DFT results

ordered Sn0.25Si0.75 in P-4m2, No. 115, +0.75% uniaxial strain along [110] / GFN1-xTB (tight binding) (remark: without LO-TO splitting) / highest optical phonon frequency at Γ 454 1/cm
BaSrHfSnO6 in Pmmm, No. 47 / MACE-MPA-0 (machine-learned potential) / V/N 14 A^3/atom
Nb3W3Zn4 in Amm2, No. 38, -1.2% biaxial strain in the (010) plane / PBE / density of states within about 0.2 eV of the Fermi energy 0.398 states/eV per atom / strain energy 5.467 meV/atom / average of the two in-plane principal stresses (tension taken as positive) -4.437 GPa
CuAu-I ordered GaInAs2 in P-4m2, -0.5% biaxial strain in the (001) plane / PBEsol / computed energy band gap 0.0 eV [experiment: Ga0.5In0.5As (alloy, F-43m): band gap 0.72 eV (polycrystal, 300 K, direct, n = 5e16 to 2.5e18 cm-3, photoconductivity)]
SnSSe in P-3m1 / LDA (remark: doubtful: it includes the strain energy of another functional's geometry) / formation enthalpy -0.4 eV/atom
Sn2Si4CGe5 in Cm, No. 8, at 4 GPa / PET-MAD-S 1.6 (machine-learned potential) / V/N 20 A^3/atom
HoCoCd2Ga3 in P-4m2 / MACE-MPA-0 (machine-learned potential) / formation enthalpy -0.2 eV/atom
BP in Fm-3m / PET-OMAD-S (machine-learned potential) / V/N 10 A^3/atom [experiment: BP (F-43m): volume 11.68 Å³/atom (diffraction)]
rock-salt NaBr in Fm-3m / PBE+D3(BJ) / V/N 26 A^3/atom [experiment: volume 26.64 Å³/atom (diffraction)]
A15 trivanadium silicide in Pm-3n, No. 223, +1.5% biaxial strain in the (001) plane / PBE (remark: doubtful: the average over energy may be far from the value at the Fermi level itself, and can even change the other way) / density of states within about 0.2 eV of the Fermi energy 1.401 states/eV per atom
cubic niobium nitride, at 10 GPa / PBE / density of states within about 0.2 eV of the Fermi energy 0.436 states/eV per atom / average vF 8.918 10⁵ m/s
VMoS4 in C2/m / LDA / density of states within about 0.2 eV of the Fermi energy 0.486 states/eV per atom
MgZnSnO4 in Imma, No. 74 / PBEsol (remark: doubtful) / reciprocal of the direction-averaged inverse hole effective mass 1.570 m_e
ordered Sn0.5Ge0.25Si0.25 in P-4m2, No. 115, +0.5% biaxial strain in the (001) plane / PBE+D3(BJ) / V/N 28 A^3/atom
TaMoC2 in P-3m1, No. 164 / PBEsol / bulk modulus B 335 GPa
TaSiC2 in P3m1, No. 156 / PBE (remark: without LO-TO splitting) / highest optical phonon frequency at Γ 713 1/cm
V2Se5 in I4/mmm, No. 139, at 3 GPa / PBEsol / cell parameter a 6.367 Å / unit-cell edge length c 10.82 Å / density ρ 3.762 g/cm³ / mean nearest-neighbour distance 2.262 Å / shortest Se–neighbor distance in the first coordination shell 2.203 Å / maximum first-shell Se–neighbour separation r_max 2.306 Å
Ti3Hf2CrN6 in P-6 / PBEsol / density of states within about 0.4 eV of the Fermi energy 0.515 states/eV per atom
molybdenum disulfide (MoS2), two-dimensional crystal, -1.6% uniaxial strain in its plane, at right angles to a shortest lattice vector / PET-OMAD-S (machine-learned potential) / strain energy 2.993 meV/atom / in-plane uniaxial stress (+ tensile, − compressive) -1.980 N/m
Li2SrTa2S7 in I4/mmm, at 8 GPa / PBE (remark: doubtful: the average over energy may be far from the value at the Fermi level itself, and can even change the other way) / density of states within about 0.4 eV of the Fermi energy 0.144 states/eV per atom
HfTi3N4 in C2/m / rev-vdW-DF2 / density of states within about 0.2 eV of the Fermi energy 0.420 states/eV per atom
Zr2GaBi in Amm2, +4.5% shear strain between [001] and [010] / PW91 / density of states within about 0.2 eV of the Fermi energy 0.369 states/eV per atom / average vF 3.550 10⁵ m/s
CsTlPtCl3Br3 in R3m / LDA / elastic constant C33 43.82 GPa / elastic constant C44 10.22 GPa
Sb4As3I3 in C2/m, No. 12, -2% biaxial strain in the (001) plane / LDA / density of states within about 0.2 eV of the Fermi energy 0.454 states/eV per atom / strain energy 4.087 meV/atom / average of the two in-plane principal stresses (tension taken as positive) -0.996 GPa
MnZnSb2O7 in C2, No. 5 / PBE / shortest Sb–neighbor distance in the first coordination shell 1.917 Å / maximum first-shell Sb–neighbour separation r_max 2.092 Å
InAlO3 in R32, -0.75% biaxial strain in the (11-20) plane / PBE / cell parameter a 5.219 Å / unit-cell edge length c 13.66 Å / density ρ 5.830 g/cm³ / mean nearest-neighbour distance 1.980 Å / shortest Al–neighbor distance in the first coordination shell 1.925 Å / maximum first-shell Al–neighbour separation r_max 1.998 Å
NbSSe in P3m1 / PBE+D3(BJ) / density ρ 5.652 g/cm³ / mean nearest-neighbour distance 2.518 Å / cell parameter a 3.361 Å / unit-cell edge length c 24.49 Å / mean Nb-site bond distance (CN = 6) 2.531 Å
Ba2AlTaSe6 in P4/mmm, No. 123, at 1 GPa / PBE / V/N 26 A^3/atom
Cd5ZnS5Se in P2, No. 3, +1.5% uniaxial strain along [001] / r2SCAN+rVV10 / computed min. direct gap 1.446 eV
vanadium nitride (VN) in P63/mmc, No. 194, +1% biaxial strain in the (0001) plane, other dimensions held / PET-OMat-S (machine-learned potential) / strain energy 3.879 meV/atom / average of the two in-plane principal stresses (tension taken as positive) 7.014 GPa
PbSnO2 in P4mm, No. 99, -2% uniaxial strain along [001] / PBE+D3(BJ) / conduction-band effective mass 0.25 m_e
B3NP2 in P3m1, No. 156, +1.5% uniaxial strain along [11-20] / PBEsol (remark: doubtful) / conduction-band effective mass 0.29 m_e